We ran DFT (PBE) on Sc2AlInN4 [C2] (remark: doubtful: it includes the strain energy of another functional's geometry) and found that its configurational energy (Pmm2 ordering taken as zero) is -14.41 meV atom⁻¹.
When orthorhombic SrMg<sub>2</sub> intermetallic [Cmcm, #63] is calculated with r2SCAN meta-GGA (remark: doubtful: it includes the strain energy of another functional's geometry), the ΔH<sub>f</sub> is -0.02 eV/atom. When SrMg2 (P63/mmc) is measured, the formation enthalpy is -21.4 kJ/mol.
We ran DFT (PBEsol) on hexagonal close-packed Lu (at p = 6 GPa) and found that its ρλ product along [001] is 5.426 10⁻¹⁶ Ω m².
We ran DFT (PBEsol) on orthorhombic Pd<sub>3</sub>AuCu<sub>4</sub> intermetallic [Pmm2, #25] (uniaxially strained by -3% along [001]) (remark: doubtful: the k-mesh, or the interpolation on it, may be too coarse) and found that its density of states within about 0.2 eV of the Fermi energy is 0.413 states/eV per atom.
When cubic Ge<sub>3</sub>N<sub>4</sub> [I-43d, #220] ((111) biaxial strain, ε = +1.5%) is calculated with DFT (PBE), the hole effective mass m<sub>h</sub>* harmonically averaged over directions is 1.452 mₑ.
We ran r2SCAN meta-GGA on L12 ScPd3 [Pm-3m] and found that its density of states within about 0.2 eV of the Fermi energy is 0.644 states/eV per atom, its mean Fermi speed is 3.846 10⁵ m/s, its VRH shear modulus G is 65.17 GPa, its Young's modulus (Voigt–Reuss–Hill average) is 172.2 GPa, its stiffness matrix element C11 is 215.7 GPa and its stiffness matrix element C12 is 133.5 GPa.
We ran PET-MAD-S 1.6 (machine-learned potential) on rhombohedral HfNb<sub>4</sub>C<sub>2</sub>N<sub>3</sub> [R-3m, #166] and found that its VRH shear modulus G is 122.0 GPa, its Young's modulus (Voigt–Reuss–Hill average) is 315.5 GPa, its stiffness matrix element C11 is 410.6 GPa, its stiffness matrix element C12 is 153.8 GPa, its stiffness matrix element C13 is 193.4 GPa and its stiffness matrix element C33 is 379.1 GPa.
When monoclinic Ba<sub>2</sub>Bi<sub>2</sub>O<sub>5</sub> (barium bismuth oxide) [P2<sub>1</sub>/c, #14] ((001) biaxial strain, ε = +1.2%) is calculated with DFT (PBE) (remark: doubtful), the hole effective mass m<sub>h</sub>* harmonically averaged over directions is 1.287 mₑ.
We ran SevenNet-0 (machine-learned potential) on HfGeSi2O8 [Pm] and found that its ΔH<sub>f</sub> is -2.53 eV/atom.
We ran r2SCAN meta-GGA on monoclinic LaLuO<sub>3</sub> (lanthanum lutetium oxide) [P2<sub>1</sub>/m, #11] and found that its volume per atom is 14.3 Å^3/atom.
When Ti2TaHfSi4 [Pmmm] (-1% biaxial strain in the (001) plane) is calculated with PET-MAD-S 1.6 (machine-learned potential), the volume per atom is 15.3 Å^3/atom.
When Be6Ni7Ge2 [Fd-3m] is calculated with DFT (PBE), the cell parameter a is 10.67 Å.
We ran DFT (PBEsol) on α-NaH<sub>2</sub>N (+4.5% uniaxial deformation along [001], cell otherwise fixed) and found that its static dielectric constant κ is 5.5.
We ran DFT (PBEsol) on O3-NaVS2 [R-3m] (on the lattice of NaCrS2) and found that its average nearest-neighbor distance is 2.516 Å and its ⟨d⟩ from the V site to its 6 NNs is 2.426 Å.
When rock salt SiC ((001) biaxial strain, ε = +3%) is calculated with PET-MAD-S 1.6 (machine-learned potential), the volume per atom is 8.5 Å^3/atom. Experimentally, unstrained SiC (R3m) has a volume of 10.33 Å³/atom (diffraction).
When trigonal ordered Ge<sub>0.5</sub>Si<sub>0.5</sub>C [P3m1, #156] (constrained to the SnSiC<sub>2</sub> lattice) is calculated with GLLB-SC, the computed direct gap E<sub>g</sub>,dir is 3.490 eV.
When CrBO3 [R-3c] (spins alternating (0001) planes) is calculated with DFT (PBEsol), the volume per atom is 8.5 Å^3/atom. In the lab, CrBO3 (R-3c) shows a volume of 8.59 Å³/atom (diffraction).
When rhombohedral ordered Ga<sub>0.5</sub>Al<sub>0.5</sub>As<sub>0.5</sub>Sb<sub>0.5</sub> [R3m, #160] is calculated with PET-OMat-S (machine-learned potential), the bulk elastic modulus is 52 GPa.
When orthorhombic ordered Ba<sub>0.5</sub>Sr<sub>0.5</sub>TiO<sub>3</sub> [Imm2, #44] is calculated with GW (G0W0 from PBE), the computed direct gap E<sub>g</sub>,dir is 3.553 eV. When Ba0.5Sr0.5TiO3 (alloy, Pm-3m) is measured, the smallest direct gap is 3.96 eV (film, optical transmittance).
We ran r2SCAN meta-GGA on monoclinic ordered Hf<sub>0.125</sub>Ti<sub>0.875</sub>N [P2/m, #10] ((100) biaxial strain, ε = -1.5%) and found that its volume per atom is 9.6 Å^3/atom.
We ran MACE-MPA-0 (machine-learned potential) on monoclinic Na<sub>4</sub>RuIrO<sub>6</sub> (sodium ruthenium iridium oxide) [C2, #5] and found that its ΔH<sub>f</sub> is -1.40 eV/atom.
When a two-dimensional crystal of ordered TiS<sub>1.5</sub>Se<sub>0.5</sub> is calculated with DFT (PBE), the density of states within about 0.2 eV of the Fermi energy is 0.176 states/eV per atom.
We ran DFT (PBE) on Mo2Co [Fm-3m] (at 4.5 GPa) and found that its density of states within about 0.2 eV of the Fermi energy is 1.234 states/eV per atom.
We ran GLLB-SC on trigonal ordered In<sub>0.5</sub>Al<sub>0.5</sub>N [P3m1, #156] and found that its hole effective mass m<sub>h</sub>* harmonically averaged over directions is 0.586 mₑ.
When cubic Na<sub>3</sub>SI [Pm-3m, #221] is calculated with PBE+D3(BJ), the volume per atom is 28.4 Å^3/atom.
When trigonal In<sub>2</sub>AlAs<sub>3</sub> (indium aluminum arsenide) [P3m1, #156] (-3% uniaxial deformation along [1-100], cell otherwise fixed) is calculated with r²SCAN+rVV10, the computed energy band gap is 0.73 eV.
When hexagonal BaFeO<sub>3</sub> (barium iron oxide) [P6<sub>3</sub>/mmc, #194] (under +4.5% shear between [1-100] and [11-20]) is calculated with DFT (PBEsol), the density of states within about 0.2 eV of the Fermi energy is 0.303 states/eV per atom, the spin polarization near the Fermi level is -99.97 %, the largest atomic spin magnetic moment is 1.673 μB, the strain energy E<sub>s</sub> is 4.254 meV atom⁻¹ and the shear stress τ is 2.305 GPa.
We ran revPBE on orthorhombic CdHgZnS<sub>3</sub> (cadmium mercury zinc sulfide) [Imm2, #44] and found that its computed energy band gap is 0.92 eV.
When monoclinic HfVS<sub>4</sub> (hafnium vanadium sulfide) [P2<sub>1</sub>/m, #11] is calculated with DFT (PBEsol), the ⟨d⟩ from the V site to its 7 NNs is 2.448 Å.
We ran DFT (PBE) on orthorhombic SrEuAl<sub>8</sub> intermetallic [Cmmm, #65] (under biaxial strain of -4.5% in the (001) plane, other dimensions fixed) and found that its magnetization M is 0.68 μB per atom.
When orthorhombic Be<sub>3</sub>ZnO<sub>4</sub> (beryllium zinc oxide) [Amm2, #38] (uniaxially strained by +0.75% along [010]) is calculated with DFT (PBE) (remark: without LO-TO splitting), the highest Γ-point phonon frequency is 881 1/cm.
When CuPt-ordered InP<sub>0.5</sub>As<sub>0.5</sub> is calculated with r2SCAN meta-GGA, the computed energy band gap is 0.49 eV.